First-principles data

crystal & symmetry & case & measured & theory & mean atomic volume [Å³ per atom] \\
\hline
Al₄Ni₃Pt & R3, #146 & -0.5% uniaxial strain along [0001] & - & PET-OMAD-S (machine-learned potential) & 12.7 \\
CSi7 & Amm2 & -1% uniaxial strain along [010] & - & PET-OMat-S (machine-learned potential) & 17.5 \\
B2 AlNi & Pm3̄m, #221 & +2% uniaxial strain along [111] & unstrained AlNi (Pm-3m): volume = 11.96 Å³/atom (diffraction) & EAM (force field) & 13.5 \\
Sc2AlN3 & I4/mmm & - & - & SevenNet-0+D3(BJ) (machine-learned potential) & 10.3 \\